Simulation summary

crystal; space group; functional; result; measured
scheelite-type strontium molybdate; -; r2SCAN+D3; "a-axis lattice constant 5.390 Å; lattice constant c 11.921 Å"; a = 5.39, c = 12.021 Å (diffraction)
IrSn2; Fm-3m; PBE0; a-axis lattice constant 6.341 Å; a = 6.338 Å (fluorite type)
Ba (barium); Im3̄m; PBE0; a-axis lattice constant 5.121 Å; a = 5.03 Å (bcc)
PbBiO₂Cl; Cmcm; vdW-DF3-opt2; "a-axis lattice constant 5.652 Å; unit-cell parameter b 12.365 Å; lattice constant c 5.606 Å"; a = 5.627, b = 12.425, c = 5.575 Å (diffraction, on the paper's own axes)